Calculated properties

GeSiO4 [P21] (biaxially strained by +1.5% in the (001) plane) was studied in PBE, where its maximum first-shell Ge–neighbour separation r_max equals 1.769 Å and its ε⊥ (normal to the (001) plane) equals -0.246 %.
Within PBEsol, NaMgAlO3 [C2/c] is found to have a lowest q = 0 optical phonon frequency ν_opt (minus sign if imaginary) of -145.3 cm⁻¹.
Within PBE, Ti2CdPb [Pmmm] is found to have an aggregate shear-wave velocity VS of 2.228 km/s and a θD from elastic constants of 273.2 K.
SiGe [Iba2] (biaxially strained by +3.6% in the (001) plane) was studied in PBEsol (remark: doubtful), where its electronic DOS in a window of about ±0.2 eV centered on the Fermi energy equals 0.144 states/eV per atom.
In4PAsSb2 [R3m] was studied in SevenNet-0 (machine-learned potential) (remark: without LO-TO splitting), where its maximum zone-center phonon frequency (no LO-TO splitting) equals 281 cm⁻¹.
PdCu5Sn6 [P-3m1] was studied in PET-OMAD-S (machine-learned potential), where its heat of formation equals -0.15 eV/atom.
Within HSE06, MgCoO2 [R-3m] (at 4 GPa) is found to have a net spin moment of 0.75 μB/atom.
calcite-type aluminum orthoborate was studied in PBE, where its volumetric mass density equals 3.496 g/cc, its average nearest-neighbor distance equals 1.499 Å, its lattice parameter a equals 4.506 Å, its c-axis length equals 13.90 Å and its mean Al-site bond distance (CN = 6) equals 1.945 Å. As measured, it has a = 4.464, c = 13.745 Å (X-ray diffraction at ambient conditions).
Within PBE, CoZnTe2 [R-3m] is found to have a B0 of 57 GPa.
Within PBEsol, CSi3 [P-4m2] is found to have a volume of 14.6 A^3/atom.
Li5Sb [R32] was studied in WC, where its theoretical E_gap equals 0.00 eV.
w-BN [P63mc] was studied in vdW-DF-cx, where its theoretical lowest direct band-gap energy E_dir equals 8.254 eV. Experiment gives BN (hexagonal (h-BN), P63/mmc) a smallest direct gap of 6.4 eV (film, 300 K, photocurrent spectroscopy).
Within PBEsol, L12 ScGa3 [Pm-3m] is found to have a Poisson's ratio (Voigt–Reuss–Hill average) of 0.275, a polycrystalline longitudinal elastic wave velocity vl of 4.739 km/s, an aggregate shear-wave velocity VS of 2.640 km/s and a θD from elastic constants of 342.9 K.
Cs2LiOs2O6 [R-3] was studied in SevenNet-l3i5 (machine-learned potential) (remark: doubtful: it relaxed to a cell whose proportions differ from the given one's by over 8%), where its heat of formation equals -1.22 eV/atom.
europium(II) sulfide [Fm-3m] was studied in MACE-MPA-0 (machine-learned potential), where its volume equals 25.1 A^3/atom. In the lab, it shows a volume of 26.58 Å³/atom (diffraction).
CaMgTe2 [P3m1] (biaxially strained by +3.6% in the (0001) plane) was studied in PBE0@PBE, where its theoretical lowest direct band-gap energy E_dir equals 3.286 eV.
Within PBEsol, MgZnO2 [P3m1] (at 6 GPa) (remark: without LO-TO splitting) is found to have a maximum zone-center phonon frequency (no LO-TO splitting) of 578 cm⁻¹.
Hf2TiNbN4 [Imma] (Imma ordered phase, 62% dissimilar pairs) was studied in PET-MAD-S 1.6 (machine-learned potential), where its aggregate shear-wave velocity VS equals 3.282 km/s and its θD from elastic constants equals 491.5 K.
Within PET-OMat-S+D3(BJ) (machine-learned potential), Zr2TiSnS8 [C2/m] (C2/m ordered phase, 67% dissimilar pairs) is found to have a volume of 21.9 A^3/atom.
Within PBEsol, Mg2Cu [Fddd] ([010] axis strained by +2%, remaining dimensions unchanged) is found to have an electronic DOS in a window of about ±0.4 eV centered on the Fermi energy of 0.347 states/eV per atom, an E(ε) − E(0) of 2.180 meV atom⁻¹ and a uniaxial stress (tension positive) of 2.045 GPa.
TiCoGe [P-62m] (-0.75% biaxial strain in the (0001) plane) was studied in PBEsol, where its net spin moment equals 0.00 μB/atom.
Mg3SeTe2 [Imm2] was studied in PET-MAD-S 1.6 (machine-learned potential), where its volume equals 31.1 A^3/atom.
HfZrSi2O8 [Immm] was studied in SevenNet-0 (machine-learned potential), where its heat of formation equals -2.89 eV/atom.
Sn2GeC [P-4m2] was studied in vdW-DF2 (remark: without LO-TO splitting), where its maximum zone-center phonon frequency (no LO-TO splitting) equals 407 cm⁻¹.